Calculated properties

Within DFT (r2SCAN), Hf3C2Bi2 (R-3m) is found to have a density of 11.75 g/cm³, a cohesive energy of 6.34 eV/atom and a states at Fermi level of 0.232 per eV per atom. TmPS (Pnma) was studied in r²SCAN+rVV10, where its density equals 6.83 g/cm³ and its energy above competing phases equals -64 meV/atom. Within DFT (PBEsol), MgIn3As3Te (C2/m) is found to have a magnetic moment of 0.00 μB per atom. CsRbAl2Te4 (C2/c) was studied in hybrid DFT (HSE06), where its calculated least direct gap equals 2.83 eV and its calculated band gap with spin-orbit coupling equals 2.78 eV. Li2SrCaGa2N4 (P21/c) (site: Sr) was studied in r²SCAN+U, at the ground state's structure, where its estimated depth of Ce³⁺'s 5d level below the conduction band equals 0.52 eV. Be2PI (I-42d) was studied in G0W0@r²SCAN (with r²SCAN's spin-orbit coupling added), where its calculated least direct gap by G0W0 with spin-orbit coupling equals 2.95 eV and its calculated excess of the least direct gap over the band gap by G0W0 with spin-orbit coupling equals 0.00 eV. a (111)-oriented CrO2 surface (Pa-3) (slab: large) was studied in RPBE, where its adsorption energy of OH by RPBE equals 1.20 eV, its adsorption energy of OOH by RPBE equals 4.22 eV and its adsorption energy of OH less that of OOH by RPBE equals -3.01 eV. Within HSEsol, In16Se7S16F (Pm) is found to have a formation energy of -0.68 eV per atom. BaPa2P4 (I-42d) was studied in DFT (PBEsol), where its volume equals 22.0 Å³ per atom. Cs2Ba4Ag2Au21 (C2/m) was studied in r²SCAN+rVV10, where its formation energy equals -0.39 eV per atom. Y2CrO6 (C2/c) was studied in DFT (r2SCAN), where its magnetic moment equals 0.00 μB per atom. Ba4CuNiTi2O12 (Cm) (compare: mixture) was studied in LDA against the same mixture relaxed again, where its energy in LDA above the mixture of its competing phases equals 29 meV per atom. Within hybrid DFT (HSE06), NaBa2Sr2SiS4 (I-4) is found to have a calculated band gap of 2.17 eV. Within DFT (r2SCAN), Al2VO4 (P4122) is found to have a magnetic moment of 0.00 μB per atom. Within DFT (r2SCAN), MnTa3O6 (Immm) is found to have a magnetic moment of 0.00 μB per atom. Within r²SCAN+U, LiGaMo4O8 (F-43m) is found to have a density of 5.92 g/cm³ and an energy above competing phases of 28 meV/atom. Within DFT (r2SCAN), the (10-10) surface of La5Co12Al54 (P6/mmm) (no spin) is found to have a surface energy of 1.47 J/m². RuTeSe (P213) (elements: Se and Te) was studied in DFT (r2SCAN), where its energy of the cheapest swap of Se and Te equals 0.18 eV. Within RPBE, Ti2GaAl4Ge (C2/m) (slab: large) is found to have an adsorption energy of H by RPBE of -0.23 eV, an adsorption energy of N by RPBE of -1.03 eV and an adsorption energy of H less that of N by RPBE of 0.80 eV. CaMgBe4N4 (P-3m1) was studied in DFT (r2SCAN), where its magnetic moment equals 0.00 μB per atom. Within DFT (r2SCAN), Li3Zn4AsS8 (P-4) is found to have a density of 3.20 g/cm³, an energy above competing phases of 55 meV/atom and a cohesive energy of 3.23 eV/atom. Interstitial Cu in Cd30SiSe32 (P-43m) was studied in r²SCAN+rVV10, where its change of the cell's net moment with one Cu atom added equals 0.00 μB. PbTiO4 (Cmmm) was studied in r²SCAN+rVV10, where its bulk modulus equals 193 GPa. The (113) surface of Ta2Al2GeSi (Amm2) was studied in DFT (r2SCAN), where its surface energy equals 1.52 J/m². Within DFT (r2SCAN), NaSr2LaBe8N8 (P422) is found to have a density of 3.77 g/cm³, an energy above competing phases of 11 meV/atom and a cohesive energy of 5.04 eV/atom. Within DFT (r2SCAN), LaVO4 (P21/c) is found to have a shear modulus of 42 GPa and a Young's modulus of 112 GPa. Within DFT (r2SCAN), Hf10C9 (P-1) is found to have a shear modulus of 178 GPa and a Young's modulus of 422 GPa. cubic InP (F-43m) was studied in r²SCAN+rVV10, where its volume equals 25.5 Å³ per atom. Measurements on it find a volume of 25.27 Å³/atom (diffraction). Within DFT (r2SCAN), Ba8O(O2)7 (C2/m) is found to have a depth of the self-trapped hole's level of 2.12 eV, a hole self-trapping energy of 0.87 eV and a depth of the level of a hole self-trapped on O of 2.12 eV. PtMo2O8 (P213) was studied in hybrid DFT (HSE06), where its formation energy equals -1.45 eV per atom. Within r²SCAN+rVV10, half-Heusler ThPtSn is found to have a magnetic moment of 0.00 μB per atom. Within DFT (r2SCAN), AuTaNb2O8 (C2/c) is found to have a bulk modulus of 50 GPa.